Computed values

r²SCAN+rVV10 predicts that RbFeSe₂ (I4̄m2) has a formation energy from the elements of -0.85 eV/atom.
r²SCAN linear response, mean field gives Sr₃Os₂Tc₂O₁₂ (R32) (transition: Néel) a mean-field Néel temperature T_N from linear-response theory of 1143 K.
HSE06 predicts that delta-TaN (Fm3̄m) has a cell volume per atom of 10.5 Å3/atom. When TaN (P6/mmm) is measured, the volume is 11.28 Å³/atom (diffraction).
r²SCAN predicts that Ba₂Ga₃GeH₃ (P3m1) has a formation energy from the elements of -0.57 eV/atom.
r²SCAN+U+rVV10 predicts that BaMn₂O₄ (Ama2) has a cell volume per atom of 13.0 Å3/atom.
r²SCAN+rVV10 predicts that MgMnTe₂ (Pna2₁) has a computed band gap of 2.50 eV.
HSE06 predicts that BaSrAg₂As₂ (P3̄m1) has a magnetization M of 0.00 Bohr magnetons per atom.
HSE06 gives NaAu₃Te₂ (P3̄m1) a computed Eg (direct) of 1.80 eV and a mass density of 7.52 g/cc.
r²SCAN predicts that Zr₃TaOs₃Si₂ (P6̄2m) has a cell volume per atom of 17.0 Å3/atom.
r²SCAN+rVV10 predicts that MoO₃ (Pm) (gap: HSE06, wavelength: 589, thickness: 500) has a computed Kane energy at the minimum direct band gap of 0.01 eV.
r²SCAN predicts that γ'-MoC (P63/mmc) has a mass density of 8.75 g/cc, a cohesive energy per atom of 6.75 eV/atom and a DOS at the Fermi level of 0.32 per eV per atom. Experiment gives MoC (phase not stated) a density of 8.5 g/cm³ (pycnometry).
r²SCAN gives L12 TaIr₃ (Pm3̄m) a formation energy from the elements of -0.75 eV/atom.
r²SCAN+U predicts that MgVSiO4 (Cmcm) has a computed Eg (direct) of 2.07 eV.
DD-RSH-CAM gives olivine-type Mg₂SiS₄ (Pnma) a computed DD-RSH-CAM direct–fundamental gap difference Eg,dir − Eg of 0.00 eV.
r²SCAN+U predicts that SrLa₃Fe₄O₁₂ (Pm) has a largest atom-resolved magnetic moment of 3.81 μB, a saturation magnetization of 0.00 T, a magnitude of the spin polarization at the Fermi level of 0.0 % and an energy of the lowest non-ferromagnetic order relative to the ferromagnetic state of -80 meV per magnetic atom.
GGA-PBE gives CeFe₄Al₈ (I4/mmm) a computed band gap of 0.00 eV.
r²SCAN+U gives K2CoF5 (P4/mmm) a mass density of 2.87 g/cc and a ΔE vs. competing phases of 27 meV per atom.
r²SCAN predicts that CaBe₃O₄ (Ama2) has a cell volume per atom of 9.6 Å3/atom.
r²SCAN+U predicts that Pb₃W₂Tc₂O₁₃ (P1) has a largest atom-resolved magnetic moment of 1.51 μB and a saturation magnetization of 0.00 T.
GGA-PBE gives LiNi₃B₂ (P6₂22) a cell volume per atom of 9.7 Å3/atom.
HSE06 predicts that Y(CO₃)(OH)·H₂O (Cc) has a computed Eg (direct) of 7.14 eV.
constrained RPA (on r²SCAN's bands without spin) gives Cs2AgF4 (Cmce) (bands: r2scan) a constrained-RPA on-site interaction U for the frontier d manifold of 3.0 eV, a U/W (cRPA, frontier d bands) of 7.02 and an energy needed to transfer an electron from one ion to another, normalized by its orbitals' broadening from hopping of 7.35.
r²SCAN+U gives FeCrVO₇ (P1) a formation energy from the elements of -1.85 eV/atom.
r²SCAN gives Mn8FeGe (P4/n) a mass density of 6.73 g/cc, a cohesive energy per atom of 3.47 eV/atom and a DOS at the Fermi level of 0.56 per eV per atom.
HSE06 predicts that CsNaSe (P4/nmm) has a computed Eg (direct) of 3.10 eV, a mass density of 3.84 g/cc and a ΔE vs. competing phases of -35 meV per atom.
r²SCAN gives CuCoMnO₄ (Imma) a mass density of 5.96 g/cc, a ΔE vs. competing phases of 2 meV per atom and a cohesive energy per atom of 4.81 eV/atom.
r²SCAN+rVV10 predicts that CsCuZn₂Te₃ (P4₂/mmc) has a mass density of 5.62 g/cc, a ΔE vs. competing phases of 65 meV per atom and a cohesive energy per atom of 2.84 eV/atom.
r²SCAN gives Sc₂TiRh₄Be (P4/mmm) (NSP calculation) a mass density of 7.92 g/cc, a cohesive energy per atom of 5.64 eV/atom and a DOS at the Fermi level of 0.27 per eV per atom.
r²SCAN predicts that Ga₆Te₇I₄ (Imm2) has a mass density of 3.86 g/cc, a ΔE vs. competing phases of 23 meV per atom and a cohesive energy per atom of 2.69 eV/atom.
HSE06 predicts that Ca₂ScInS₄ (Cmmm) has a computed band gap of 1.20 eV.
r²SCAN+rVV10 gives Cs2NaCl3 (P63/mmc) a computed band gap of 4.86 eV.
LDA gives TlYSe2 (P63/mmc) a magnetization M of 0.00 Bohr magnetons per atom.